formula & space group & theory & volume [Å³ per atom] & experimental value \\
\hline
quaternary Heusler MnCoNiSn & - & r2SCAN & 14 & - \\
Pu5Os3 & I4/mcm & r2SCAN & 22 & volume = 20.96 Å³/atom (diffraction) \\
BaSrCaMgSi$_{2}$O$_{8}$ & P3m1 & r2SCAN & 13 & - \\
Mg$_{5}$Rh$_{2}$Pt & Pbam & r2SCAN & 16 & - \\
W$_{3}$CrB$_{2}$ & Fmm2 & r2SCAN & 12 & - \\
La4Ni2Ga5 & P2/m & r2SCAN & 23 & - \\
TiVCP & P-3m1 & r2SCAN & 12 & - \\
Nb$_{4}$V$_{2}$C$_{3}$As$_{3}$ & C2/c & r2SCAN & 14 & - \\
SrNiAl$_{4}$ & Cmcm & r2SCAN & 19 & - \\
Ru2SbTe3 & Pm & r2SCAN & 23 & - \\
CaMg$_{3}$Pd & Pnma & r2SCAN & 24 & - \\
Y$_{4}$SiSe$_{3}$ & Pm$\bar{3}$m & r2SCAN & 24 & - \\
CaMg$_{5}$Zn$_{2}$ & Immm & r2SCAN & 22 & - \\
monoclinic KH$_{2}$PO$_{4}$ & P2$_{1}$ & r2SCAN & 12 & volume = 12.29 Å³/atom (293 K, diffraction) \\
BaNi2InSn & P4/nmm & r2SCAN & 22 & - \\
Cs$_{5}$PtO$_{2}$Se & P4/mmm & r2SCAN+rVV10 & 36 & - \\